{"formula": "trigonal PtSnTaS6", "sg": "P3m1", "xc": "PBEsol+SOC", "calculated bandgap [eV]": 0.0}
{"formula": "orthorhombic Cd5S4Se", "sg": "Imm2", "xc": "HSE06@PBE", "calculated bandgap [eV]": 1.8}
{"formula": "monoclinic Ge3Si2C", "sg": "Cm", "case": "+4.5% shear strain between [001] and [010]", "xc": "r2SCAN", "calculated bandgap [eV]": 0.0}
{"formula": "triclinic Bi3SbSTe5", "sg": "P1", "case": "+0.75% shear strain between [010] and [100]", "xc": "r2SCAN+D3(BJ)", "calculated bandgap [eV]": 0.5}
{"formula": "rhombohedral SiNbCN", "sg": "R3m", "xc": "optB88-vdW", "calculated bandgap [eV]": 0.0}
{"formula": "tetragonal PdCoGe", "sg": "P4/nmm", "xc": "LDA", "calculated bandgap [eV]": 0.0}
{"formula": "MoReS3Se", "sg": "Pm", "xc": "r2SCAN+rVV10", "calculated bandgap [eV]": 0.0}
{"formula": "CdZnSe2", "sg": "R3m", "measured": "CdZnSe2 (alloy, F-43m): band gap = 2.1 eV (experimental value quoted from Adachi's 2009 compilation)", "xc": "HSE06@PBE", "calculated bandgap [eV]": 1.6}